Computed values

| Compound | Space group | Case | Functional | Remark | Volume [Å^3/atom] | measured |
|---|---|---|---|---|---|---|
| tetragonal CdGa2O4 | #82 | at 4 GPa | DFT-PBEsol | - | 13.5 | - |
| tetragonal IrMn | #123 | +1.5% uniaxial strain along [110] | MACE-MPA-0 (machine-learned potential) | - | 13.8 | unstrained IrMn (P4/mmm): volume = 13.53 Å³/atom (diffraction) |
| cubic AlP | - | - | GFN1-xTB (tight binding) | - | 21.5 | - |
| TiPtAl2 | Fm-3m | +0.5% uniaxial strain along [110] | DFT-PBE | - | 15.2 | - |
| orthorhombic MgSiO3 | #60 | -1.5% biaxial strain in the (010) plane | rigid-ion Morse (force field) | - | 10.9 | unstrained MgSiO3 (Pbcn): volume = 11.19 Å³/atom (diffraction) |
| SnHgSeTe | P4/mmm | - | PET-OMAD-S (machine-learned potential) | - | 26.7 | - |
| NbN | Fm-3m | - | DFT-PBEsol | - | 10.6 | volume = 10.47 Å³/atom (diffraction) |
| Na2Hg2CTe | P-6m2 | - | PW91 | doubtful: it relaxed to a cell whose proportions differ from the given one's by over 8% | 27.2 | - |
| B3AlN4 | P3m1 | - | DFT-PBEsol | - | 7.0 | - |
| orthorhombic ordered Mg0.75Zn0.25S | #65 | at 6 GPa | DFT-PBEsol | - | 15.9 | - |
| monoclinic HfZrTi2O8 | #12 | - | DFT-PBEsol | - | 11.4 | - |
| tetragonal Fe | #139 | -0.5% biaxial strain in the (001) plane | DFT-PBE | - | 10.9 | unstrained Fe (Im-3m): volume = 11.78 Å³/atom (diffraction) |